First-principles data

Q: What does AM05 give for MoN2 (No. 194)?
A: The volume is 9 Å^3/atom.

Task: estimate the Tersoff (force field) result for 2H-SiC (P63mc) (-0.5% uniaxial strain along [0001]).
Answer: volume 10 Å^3/atom
In the lab, unstrained SiC (P63mc) shows a volume of 10.34 Å³/atom (diffraction).

Task: estimate the GGA-PBE result for β-Ge3N4 (P63/m).
Answer: volume 13 Å^3/atom

Task: estimate the GGA-PBE result for ordered Al0.5Ga0.5P (No. 115).
Answer: volume 21 Å^3/atom

Q: What does PET-MAD-S 1.6 (machine-learned potential) give for CdCuS2 (No. 156)?
A: The volume is 21 Å^3/atom.

Q: What does SevenNet-0 (machine-learned potential) give for hcp Cu (P63/mmc) (+0.8% biaxial strain in the (0001) plane)?
A: The volume is 12 Å^3/atom.
Measurements on unstrained Cu (Fm-3m) find a volume of 11.83 Å³/atom (diffraction).

Task: estimate the PET-OMat-S (machine-learned potential) result for ordered CuIn0.75Al0.25O2 (No. 10) (P = 4 GPa).
Answer: volume 13 Å^3/atom

Task: estimate the GGA-PBEsol result for Au3In (No. 59) (uniaxial [100] strain of +2.4%).
Answer: volume 18 Å^3/atom
When unstrained Au3In (Pmmn) is measured, the volume is 17.98 Å³/atom (diffraction).

Q: What does SevenNet-l3i5 (machine-learned potential) give for ZrMoCN (P3m1)?
A: The volume is 12 Å^3/atom.

Task: estimate the r²SCAN result for In3Ag5S4 (Cm) (at 1 GPa).
Answer: volume 25 Å^3/atom

Q: What does PBEsol+D3(BJ) give for CaZn2P2 (No. 164) (uniaxial [0001] strain of -3%)?
A: The volume is 17 Å^3/atom.
Measurements on unstrained CaZn2P2 (P-3m1) find a volume of 19.31 Å³/atom (diffraction).

Q: What does EAM (force field) give for NiCuAl (No. 156) ((10-10) biaxial strain, ε = +1.2%)?
A: The volume is 13 Å^3/atom.

Q: What does MACE-MPA-0 (machine-learned potential) give for zinc-blende ZnS (No. 216) (P = 6 GPa)?
A: The volume is 19 Å^3/atom.
Measurements on ZnS (F-43m) at ambient pressure find a volume of 20.51 Å³/atom (diffraction).

Task: estimate the GGA-PBE result for K2LiCoP2 (Ibam).
Answer: volume 22 Å^3/atom

Task: estimate the SevenNet-0 (machine-learned potential) result for PtNi3Al4 (No. 6).
Answer: volume 13 Å^3/atom

Task: estimate the CHGNet 0.3.0 (machine-learned potential) result for ordered Ga0.5Al0.5As0.5Sb0.5 (No. 156) (P = 1.5 GPa).
Answer: volume 26 Å^3/atom

Task: estimate the GGA-PBE result for NbO2 (No. 141) (P = 6 GPa).
Answer: volume 12 Å^3/atom
In experiments on NbO2 (I41/a) at ambient pressure, the volume is 11.71 Å³/atom (diffraction).

Task: estimate the GGA-PBEsol result for ordered Mg0.5Cd0.5S0.5Se0.5 (No. 156) (uniaxial [11-20] strain of +3.6%).
Answer: volume 26 Å^3/atom

Q: What does r²SCAN give for Li2CdSnS4 (No. 121)?
A: The volume is 23 Å^3/atom.
In the lab, Li2CdSnS4 (Pmn21) shows a volume of 22.48 Å³/atom (296 K, diffraction).

Q: What does GGA-PBEsol give for δ′-NbN (uniaxial [0001] strain of +2.4%)?
A: The volume is 11 Å^3/atom.
In experiments on unstrained NbN (P63/mmc), the volume is 10.55 Å³/atom (diffraction).

Task: estimate the GGA-PBE result for Pd8In3Sn (No. 187) (P = 12 GPa).
Answer: volume 16 Å^3/atom

Task: estimate the GGA-PBE result for InB3P4 (No. 215) (uniaxial [111] strain of +0.8%).
Answer: volume 15 Å^3/atom

Q: What does SevenNet-l3i5 (machine-learned potential) give for K2AuCl3 (No. 164)?
A: The volume is 28 Å^3/atom.

Q: What does GGA-PBE give for PdNiSi2 (No. 31)?
A: The volume is 14 Å^3/atom.